Crystal  Space group  Case  lab value  Method  Remark  Result
NiHf3  P4/mmm, no. 123  -  -  rev-vdW-DF2  without LO-TO splitting  highest Γ-point phonon frequency 155 1/cm
platinum digermanide  Fm-3m, no. 225  -  PtGe2 (Pnnm): volume = 17.39 Å³/atom (diffraction)  TM  -  average volume per atom 17.8 Å^3/atom
Fr2KScBr2Cl4  I4/mmm  -  -  PBE0  -  computed minimum direct band gap 5.991 eV
3R-NbS2  R3m  +1.5% shear strain between [11-20] and [1-100]  -  r2SCAN+D3(BJ)  -  average nearest-neighbor distance 2.467 angstrom; minimum distance from Nb to its nearest neighbors 2.466 angstrom; maximum first-shell Nb–neighbour separation r_max 2.479 angstrom
Zn2Cd2MgS5  Imm2, no. 44  -  -  HISS  -  computed minimum direct band gap 3.333 eV
NaAgF2  P63/mmc  -  -  r²SCAN  -  electron effective mass 0.58 m_e
YZrN2  C2/m  -  -  r²SCAN  -  average volume per atom 13.2 Å^3/atom
chromium diarsenide  C2/m, no. 12  +4.5% uniaxial strain along [001], other dimensions held  -  HSE06  -  DOS near E_F (about ±0.2 eV) 0.098 states/eV per atom; E_strain 25.14 meV atom⁻¹; uniaxial stress (tension positive) 11.75 GPa
MgSnSiO5  Cc  -  -  PBEsol  doubtful  hole effective mass (harmonic mean over directions) 3.423 m_e
BiTeF  P3m1, no. 156  +0.8% uniaxial strain along [11-20]  -  r2SCAN0  -  computed band-gap energy 2.39 eV
Be4MgS2Se3  Imm2, no. 44  -  -  PET-MAD-S 1.6 (machine-learned potential)  -  bulk modulus 75 GPa
vacancy-ordered double perovskite Cs2PbCl6  Fm-3m  -  -  PBEsol  -  Voigt-Reuss-Hill Poisson ratio ν_VRH 0.273; speed of sound (longitudinal, polycrystalline) 2.162 km s⁻¹; S-wave velocity of the polycrystalline material 1.207 km s⁻¹; θ_D from elastic constants 126.8 K
Ti3Co2Cu  P-3m1  -  -  r2SCAN+rVV10  -  magnetization M 0.15 Bohr magnetons per atom
GaIn4As3Sb2  R3m, no. 160  +0.5% biaxial strain in the (11-20) plane  -  LDA  -  computed band-gap energy 0.00 eV
Sc6SiGe2Se3  C2/m  -  -  SG4  -  formation energy per atom -1.27 eV atom⁻¹
B11 TiAg  P4/nmm  +1.6% uniaxial strain along [110]  -  PBEsol  -  lowest optical phonon frequency at Γ (imaginary shown as negative) 94.84 1/cm
Au6VTa  Cmmm, no. 65  -  -  SevenNet-0 (machine-learned potential)  -  average volume per atom 17.5 Å^3/atom
Ga2PAs  P2_1/m, no. 11  -  -  PBEsol  -  VRH shear modulus G 46.27 GPa; E_VRH 114.1 GPa; Voigt-Reuss-Hill Poisson ratio ν_VRH 0.233; estimated Vickers hardness (empirical correlation) 6.987 GPa; speed of sound (longitudinal, polycrystalline) 5.301 km s⁻¹
AlNi6Zr  P4/mmm, no. 123  +1.5% biaxial strain in the (110) plane  -  r²SCAN  -  average volume per atom 12.1 Å^3/atom
IrPbLiH6  F-43m, no. 216  -  -  LC-ωPBE  -  lowest optical phonon frequency at Γ (imaginary shown as negative) 47.19 1/cm
calcium metaplumbate  C2/m, no. 12  -  -  r²SCAN  without LO-TO splitting  highest Γ-point phonon frequency 628 1/cm
Ga3PdMg2  Pmm2, no. 25  -  -  rMS-RPBEl  doubtful  DOS near E_F (about ±0.2 eV) 0.273 states/eV per atom
MgO2  Pa-3  -  -  r²SCAN  without LO-TO splitting  highest Γ-point phonon frequency 909 1/cm
Ga4ScN5  I4/m, no. 87  -  -  r²SCAN  -  average volume per atom 9.8 Å^3/atom